Computed values

Q: What does SevenNet-0 (machine-learned potential) give for VNbW2C2 in Pm?
A: The polycrystalline shear modulus in the Voigt-Reuss-Hill approximation is 76.69 GPa, the Young's modulus (Voigt–Reuss–Hill average) is 206.2 GPa, the ν (Hill average) is 0.344, the polycrystalline longitudinal sound velocity is 5.254 km s⁻¹, the polycrystalline transverse sound velocity is 2.560 km s⁻¹ and the elastic-constant Debye temperature T_D is 367.4 K.

Task: estimate the PBEsol result for CrFe4Pd in F-43m (remark: doubtful; without LO-TO splitting).
Answer: maximum zone-center phonon frequency (no LO-TO splitting) 374 cm⁻¹

Task: estimate the PBEsol result for orthorhombic Rb4AuCl3 (rubidium gold chloride) in Cmmm.
Answer: mean atomic volume 36.4 Å^3/atom

Task: estimate the optB88-vdW result for orthorhombic Ba3Ca4O7 (barium calcium oxide) in Immm (remark: doubtful: it includes the strain energy of another functional's geometry).
Answer: formation energy -3.08 eV per atom

Task: estimate the PBEsol result for tetragonal VPd2Ag intermetallic in P4/mmm.
Answer: mean atomic volume 14.6 Å^3/atom

Task: estimate the r2SCAN result for tetragonal NbRh2Hg intermetallic in I4/mmm.
Answer: N(E) within ~0.2 eV of E_F 0.407 states/eV per atom and ⟨v_F⟩ 5.788 10⁵ m/s

Q: What does HSE06 give for rhombohedral LaNiO3 (lanthanum nickel oxide) in R-3c (remark: doubtful: it includes the strain energy of another functional's geometry)?
A: The formation energy is -2.40 eV per atom.

Task: estimate the r2SCAN result for tetragonal HfSn2SiO8 in I-4m2.
Answer: minimum optical phonon frequency ω_min at the Γ point (imaginary modes negative) 89.24 cm⁻¹, average lattice thermal conductivity at 300 K 2.354 W/m-K, in-plane (⊥ c) lattice thermal conductivity at 300 K 2.448 W/m-K, c-axis lattice thermal conductivity at 300 K 2.166 W/m-K and average lattice thermal conductivity of the isotopically pure crystal at 300 K 2.358 W/m-K

Q: What does PBEsol give for orthorhombic Sc2S2Te in Immm ((100) plane strained biaxially by +4.5%) (remark: without LO-TO splitting)?
A: The maximum zone-center phonon frequency (no LO-TO splitting) is 294 cm⁻¹.

Q: What does WC give for Pd6AgAu3Sb2 in Cm?
A: The mean atomic volume is 16.7 Å^3/atom.

Task: estimate the PBEsol result for trigonal Al2BP3 in P3m1 (+2% strain applied along the [0001] axis).
Answer: elastic strain energy 4.435 meV atom⁻¹ and stress along the uniaxial loading direction (positive for tension) 4.136 GPa

Q: What does r2SCAN give for cubic TiHf2V intermetallic in F-43m (remark: doubtful)?
A: The magnetic moment per atom is 0.15 Bohr magnetons per atom.

Q: What does r²SCAN0 give for orthorhombic Ba4PBr5 in Immm?
A: The calculated E_gap is 3.17 eV.

Q: What does HSE06 give for monoclinic NaAgO2 (sodium silver oxide) in C2/m?
A: The calculated direct band gap is 2.732 eV.

Q: What does MACE-MPA-0 (machine-learned potential) give for orthorhombic LaV2CoIr intermetallic in Cmcm (remark: doubtful: it relaxed to a cell whose proportions differ from the given one's by over 8%; without LO-TO splitting)?
A: The maximum zone-center phonon frequency (no LO-TO splitting) is 239 cm⁻¹.

Q: What does PBEsol give for GaAlN2 in P3m1 (at 6 GPa)?
A: The hole effective mass (harmonic mean over directions) is 0.705 mₑ.

Task: estimate the LAK result for cubic AgIn2 intermetallic in Fm-3m.
Answer: mean atomic volume 26.9 Å^3/atom
As measured, AgIn2 (I4/mcm) has a volume of 22.17 Å³/atom (diffraction).

Q: What does PBEsol give for tetragonal Zr6Ti4ZnAg intermetallic in I4/mmm?
A: The N(E) within ~0.4 eV of E_F is 1.139 states/eV per atom.

Q: What does r2SCAN give for tetragonal WPtCu intermetallic in I4mm?
A: The intrinsic resistivity at 300 K is 14.8 micro-ohm cm.

Q: What does vdW-DF3-opt1 give for SeOF2 in P21/m (remark: without LO-TO splitting)?
A: The maximum zone-center phonon frequency (no LO-TO splitting) is 992 cm⁻¹.

Q: What does PET-OMAD-S (machine-learned potential) give for trigonal V3Ta2NbC6 (vanadium tantalum niobium carbide) in P-3m1 (remark: without LO-TO splitting)?
A: The maximum zone-center phonon frequency (no LO-TO splitting) is 701 cm⁻¹.

Task: estimate the SG4 result for Ba2MgO3 in P-3m1.
Answer: mean atomic volume 16.5 Å^3/atom

Task: estimate the PBE0 result for Al3PAsSb in P3m1.
Answer: calculated E_gap 1.56 eV

Task: estimate the LDA+SOC result for Fr2KYCl6 in Fm-3m (remark: doubtful).
Answer: hole effective mass (harmonic mean over directions) 2.182 mₑ